First-principles data

With r2SCAN, we obtain for Pt2Al3 in P63/mmc, hexagonal a volume per atom of 17.0 Å3/atom.
Calculations on Mg2LaInSi in I4mm, tetragonal with r2SCAN yield an E_f of -0.46 eV per atom.
With r²SCAN+D3(BJ), we obtain for Ga7AlTe2Se6 in P3m1, trigonal a volume per atom of 25.9 Å3/atom.
With r²SCAN+D3(BJ), we obtain for Cs3AgGe4 in Pmmn, orthorhombic (remark: doubtful: it includes the strain energy of another functional's geometry) an E_f of -0.26 eV per atom.
With LDA, we obtain for K2CaH4 in I4/mmm, tetragonal an electron effective mass m* of 0.87 m₀.
With PBEsol, we obtain for Hg8S3O2SeTe2 in Pmm2, orthorhombic a volume per atom of 25.6 Å3/atom.
With r2SCAN, we obtain for Mn2NiSn in P4/mmm, tetragonal a density of electronic states g(E) within roughly 0.2 eV on either side of the Fermi level of 0.455 states/eV per atom, a mean magnitude of the group velocity on the Fermi surface of 5.926 10⁵ m/s, a spin polarization ratio near the Fermi energy of -12.63 % and a max. atomic spin moment ms of 3.918 μ_B.
Calculations on SrRh4P3 in P4/mmm with SCAN (remark: doubtful: it includes the strain energy of another functional's geometry) yield an E_f of -0.98 eV per atom.
Calculations on La2OS2 in P4/nmm, tetragonal with TASK yield a mh* (harmonic average over directions) of 1.373 m₀.
Calculations on Na3SiH7 in P4/mbm, tetragonal with PET-MAD-S 1.6 (machine-learned potential) yield a GH of 13.57 GPa, a Hill Young's modulus EH of 34.90 GPa, a c11 of 37.00 GPa, a c12 of 25.10 GPa, a c13 of 15.65 GPa and a c33 of 59.34 GPa.
With HSE06, we obtain for Mg2CuGaSe4 in I-4, tetragonal (6 GPa) a calculated Eg of 2.61 eV.
Calculations on an ultrathin sheet of ordered Hf0.8Zr0.2Se2 with optPBE-vdW (remark: doubtful) yield an electron effective mass m* of 0.37 m₀.
Calculations on SrTa2O6 (strontium metatantalate) in P-31m, trigonal (+2.4% equibiaxial strain in (10-10)) with HSE06 yield a lattice constant c of 5.472 Å, a D_calc of 6.728 g/cm^3, a ⟨dNN⟩ of 2.053 Å, a smallest first-neighbour distance of oxygen of 1.984 Å, a maximum distance from O to its first-shell neighbors of 2.002 Å and an ε⊥ (normal to the (10-10) plane) of -1.673 %.
With PBEsol+DMFT, we obtain for ZrCo5Al2 in R-3m, rhombohedral (keeping the VCo5Al2 lattice) a maximum PM-phase persistent d-shell moment of 1.532 μ_B, a largest unscreened (instantaneous) d-shell local moment of 1.832 μ_B and a quasi-particle mass in units of the bare band mass of 3.748.
With r²SCAN+SOC, we obtain for HfZr3Pt4Pd8 in I4/mmm, tetragonal a density of electronic states g(E) within roughly 0.4 eV on either side of the Fermi level of 0.437 states/eV per atom.
Calculations on AlSn2TaO6 in Fm-3m, cubic with PBEsol yield an electron effective mass m* of 0.23 m₀.
With r2SCAN, we obtain for Pd2NiSi4 in C2/m, monoclinic (uniaxial strain ε = -0.8% along [100]) a calculated Eg of 0.00 eV.
Calculations on Mn5Ga2Al in I4/mmm, tetragonal with rVV10 (remark: not the ground state) yield a volume per atom of 12.8 Å3/atom.
Experimentally, BaFeO2.5 (monoclinic vacancy-ordered perovskite, P21/c) has an ordered moment of 3.8 μB (for Fe, 300 K, neutron powder diffraction). With r2SCAN, we obtain for Ba2Fe2O5 (dibarium ferrite) in P4/mmm, tetragonal (90° spin spiral) a max. atomic spin moment ms of 3.654 μ_B.
Experimentally, Cu2MnGeS4 (orthorhombic wurtz-stannite, Pmn21) has a band gap of 2.21 eV (powder, diffuse reflectance UV-vis-NIR). With r2SCAN, we obtain for Cu2MnGeS4 in I-42m, tetragonal a calculated Eg of 0.63 eV.
With rev-vdW-DF2, we obtain for L12 AgCu3 in Pm-3m a bulk modulus B0 of 133 GPa.
Calculations on Mn3Fe2IrSi6 in C2/m with r²SCAN+rVV10 yield a calculated Eg of 0.00 eV.
With PBEsol, we obtain for YPdAu4 in Cmcm, orthorhombic an E_f of -0.53 eV per atom.
Experimentally, unstrained ZrCo2 (Fd-3m) has a density of 8.46 g/cm³. With r2SCAN, we obtain for C15 ZrCo2 in Fd-3m, cubic (+1.5% equibiaxial strain in (001)) a D_calc of 8.546 g/cm^3, a ⟨dNN⟩ of 2.550 Å, a smallest first-neighbour distance of cobalt of 2.419 Å, a maximum distance from Co to its first-shell neighbors of 2.455 Å and an ε⊥ (normal to the (001) plane) of -1.432 %.